| Compound | Space group | Case | Method | Remark | Result | measured |
|---|---|---|---|---|---|---|
| ReO3-type tungsten trioxide | - | +1% (001) biaxial strain, out-of-plane dimension fixed | PET-OMat-S (machine-learned potential) | - | energy relative to the unstrained cell 5.407 meV/atom; mean in-plane stress, positive in tension 5.889 GPa | - |
| Hf2SiN4 | Cc, #9 | - | AM05 | - | electron effective mass 1.43 m_e | - |
| BeZnO2 | P3m1 | +1.5% biaxial strain in the (0001) plane | GGA-PBEsol | - | calculated smallest direct gap 2.130 eV | - |
| H12CuGeN2O6 | P-1, #2 | - | rev-vdW-DF2 | - | magnetic moment 0.0 μB/atom | - |
| MnFe3 | P4/mmm, #123 | under biaxial strain of +2% in the (100) plane | PET-OMat-S (machine-learned potential) | - | volume 11 Å³/atom | - |
| Ga2BiI | P3m1 | - | LDA | - | density of states within about 0.4 eV of the Fermi level 0.336 states/eV per atom | - |
| Ni3Pt | Pm-3m, #221 | keeping the Ni3Fe lattice | GGA-PBEsol | - | magnetic moment 0.5 μB/atom | unstrained Ni3Pt (Cu3Au type, Pm-3m): saturation moment per atom 0.415 μB (0 K, ordered state) |
| NbWO5 | I4mm, #107 | - | vdW-DF-cx | - | volume 18 Å³/atom | - |
| Ti | P6/mmm | - | EAM (force field) | - | volume 17 Å³/atom | Ti (P63/mmc): volume 17.66 Å³/atom (diffraction) |
| CuZnAs | F-43m, #216 | under biaxial strain of -1% in the (001) plane | GGA-PBEsol | - | volume 16 Å³/atom | - |
| hexagonal gallium telluride | - | - | PBE+D3(BJ) | - | volume 30 Å³/atom | GaTe (C2/m): volume 29.94 Å³/atom (diffraction) |
| beta′-NbRu | - | +1% uniaxial strain parallel to [110] | WC | - | calculated band gap 0.0 eV | - |
| WMoS3Se | P3m1, #156 | -4.5% uniaxial strain parallel to [0001] | PBE+D3(BJ) | - | energy relative to the unstrained cell 10.32 meV/atom; uniaxial stress, positive in tension -4.429 GPa | - |
| cubic perovskite RbMgF3 | Pm-3m | - | r²SCAN | - | density 4.138 g/cm³; mean distance to the nearest neighbour 2.198 Å; lattice constant a 4.060 Å; mean distance from the Mg site to its 6 nearest neighbours 2.030 Å | - |
| hexagonal nickel antimonide | - | under biaxial strain of +1.5% in the (0001) plane | PET-OMat-S (machine-learned potential) | - | volume 18 Å³/atom | unstrained NiSb (P63/mmc): volume 17.28 Å³/atom (diffraction) |
| MnZn3 | Pm-3m, #221 | - | GGA-PBE | not the ground state | magnetic moment 0.6 μB/atom | - |